Computed values

Mg₇Sn (Fm3̄m) by SOGGA -> enthalpy of formation -0.06 eV/atom
Ta2NbW3 (Cmmm) by optB88-vdW (remark: doubtful: it includes the strain energy of another functional's geometry) -> enthalpy of formation -0.06 eV/atom
Ir2ZnGa (P4/mmm) by HSE06 -> enthalpy of formation -0.49 eV/atom
HfAu2 (I4/mmm) by optB88-vdW -> enthalpy of formation -0.64 eV/atom
Ba₃S₂Te (P3̄m1) by PET-OMAD-S+D3(BJ) (machine-learned potential) -> enthalpy of formation -2.07 eV/atom
MgCd3SeSTe2 (Pm) by MACE-MPA-0 (machine-learned potential) -> enthalpy of formation -0.67 eV/atom
La₂PdCuZn₄ (Amm2) by vdW-DF2 -> enthalpy of formation -0.50 eV/atom
Al₂CTe (I4̄2d) by rMS-RPBEl -> enthalpy of formation -0.20 eV/atom
Cr3Si-type Mo₃Al by PBEsol -> enthalpy of formation -0.25 eV/atom
MnP-type platinum silicide by r²SCAN -> enthalpy of formation -0.69 eV/atom [experiment: formation enthalpy = -120 kJ/mol (298.15 K)]
Li₆NO₅I (F4̄3m) by vdW-DF2 -> enthalpy of formation -1.60 eV/atom
NaPtPS₂O₂ (Ima2) by r2SCAN+D3(BJ)-ATM -> enthalpy of formation -1.18 eV/atom